crystal, space group, case, theory, remark, mean atomic volume [Å3/atom], lab value
MgAu2SiSe4, I-42m, -, LDA, -, 23.8, -
Nb6MnMg, Pm-3, -2.4% uniaxial strain along [111], OFR2, -, 16.8, -
AlGa, R-3m, -1% isotropic strain within the (0001) plane, AM05, "doubtful: the k-mesh, or the interpolation on it, may be too coarse", 16.4, -
Sc4CoCu3, P4/mmm, -, LDA, -, 15.4, -
Zr4CoNiGe2Si2, Cm, -, HSE, -, 16.2, -
InAl6P7, R3m, -, GGA-PBEsol, -, 21.1, -
AlGaS2Te, Cc, -, r²SCAN, -, 25.8, -
C6H10O6, C2, at 2 GPa, r2SCAN+D3(BJ), -, 7.9, "C6H10O6 (C2) at ambient pressure: volume 9.23 Å³/atom (296 K, diffraction)"
inverse perovskite Ca3SnO, -, +0.75% [111] uniaxial strain, MACE-MPA-0 (machine-learned potential), -, 23.2, unstrained Ca3SnO (Pm-3m): volume 22.59 Å³/atom (diffraction)
Sn5Ge10Pb, P3m1, -1% isotropic strain within the (0001) plane, GGA-PBEsol, -, 27.0, -
tetramanganese nitride, Pm-3m, -, r²SCAN, doubtful, 12.7, volume 11.57 Å³/atom (diffraction)
NaAlS2, R-3m, -, PET-OMat-S (machine-learned potential), -, 21.8, -
BaIn6Sn2, P4/mmm, -, HSE03+SOC, -, 29.9, -
Pt3Fe2Co, Pmm2, -, r²SCAN, -, 13.9, -
Nb2Co3Si, P63/mmc, -, GGA-PBEsol, -, 12.4, -
CrTa2CN2, I4/mmm, -, GGA-PBEsol, -, 10.2, -